When SrCo2As2 (I4/mmm) is measured, a = 3.947, c = 11.773 Å (ThCr2Si2-type body-centred tetragonal, diffraction).
Q: What does PBE give for tetragonal SrCo2As2 [I4/mmm, No. 139]?
A: The lattice parameter along the a axis is 3.891 angstrom, the c is 12.08 angstrom, the theoretical density is 6.452 g/cc, the average nearest-neighbor distance is 2.514 angstrom and the smallest interatomic separation is 2.329 angstrom.

As measured, ScPO4 (tetragonal, I41/amd) has a density of 3.7 g/cm³.
Q: What does PBEsol give for tetragonal ScPO4 [I-4, No. 82]?
A: The lattice parameter along the a axis is 5.683 angstrom, the c is 8.041 angstrom, the theoretical density is 1.789 g/cc, the average nearest-neighbor distance is 1.606 angstrom and the average bond length from Sc to its 4 closest atoms is 1.945 angstrom.

Task: estimate the PBE result for a carbon dopant on a nitrogen site (C_N) (next to 1 Si) in rhombohedral ZnSiN2 [R3m, No. 160] (substituted fraction x = 1/14).
Answer: lattice parameter along the a axis 3.082 angstrom, c 15.80 angstrom, mean distance between the dopant and the closest atom 1.740 angstrom and relative change in volume per atom 0.470 %

Q: What does PBE give for a manganese dopant on a cobalt site (Mn_Co) in tetragonal Ti2FeCo [P4/mmm, No. 123] (12.5% Mn doping)?
A: The lattice parameter along the a axis is 4.201 angstrom, the c is 2.962 angstrom, the average of the 8 shortest interatomic distances from the doping site is 2.552 angstrom and the relative change in volume per atom is -0.246 %.

Task: estimate the PBE result for a phosphorus dopant on a sulfur site (P_S) (site 1 of 2) in a sheet of Hf3S4Se2 (substituted fraction x = 1/12).
Answer: lattice parameter along the a axis 3.675 angstrom, length of lattice vector b 19.09 angstrom, thickness between the outermost atoms 3.303 angstrom, average of the 3 shortest interatomic distances from the doping site 2.547 angstrom and areal strain based on area per atom -0.899 %

Task: estimate the PBEsol result for Sn substituting for Ga in GaAl2N3 [P3m1] (1 in 4).
Answer: lattice parameter along the a axis 3.155 angstrom, c 7.755 angstrom, average of the 4 shortest interatomic distances from the doping site 2.080 angstrom and relative change in volume per atom 3.427 %

Task: estimate the r²SCAN+D3(BJ) result for trigonal In2Ga2STe3 [P3m1, No. 156].
Answer: lattice parameter along the a axis 4.084 angstrom and c 17.00 angstrom

Q: What does r2SCAN give for Cd substituting for Mg in Mg4Ag3Au [Im-3m] (1 in 16)?
A: The lattice parameter along the a axis is 6.589 angstrom, the average of the 8 shortest interatomic distances from the doping site is 2.888 angstrom and the relative change in volume per atom is 0.323 %.

Q: What does PBE give for a zinc dopant on an iron site (Zn_Fe) in cubic Laves phase HfFe2 (substituted fraction x = 1/16)?
A: The lattice parameter along the a axis is 7.002 angstrom, the average of the 6 shortest interatomic distances from the doping site is 2.518 angstrom and the relative change in volume per atom is 0.357 %.

Q: What does PBE+D3(BJ) give for hexagonal MoSeTe [P-6m2, No. 187]?
A: The lattice parameter along the a axis is 3.379 angstrom and the c is 13.18 angstrom.

Task: estimate the PBE+D3(BJ) result for a phosphorus dopant on a selenium site (P_Se) in trigonal ZrTiS2Se2 [P-3m1, No. 164] (25% P doping).
Answer: lattice parameter along the a axis 3.547 angstrom, c 11.37 angstrom, average of the 3 shortest interatomic distances from the doping site 2.468 angstrom and relative change in volume per atom -2.751 %

Task: estimate the PBEsol result for hexagonal TaWN2 [P-6m2, No. 187].
Answer: lattice parameter along the a axis 2.888 angstrom, c 5.739 angstrom, theoretical density 15.73 g/cc, average nearest-neighbor distance 2.193 angstrom and average bond length from W to its 6 closest atoms 2.187 angstrom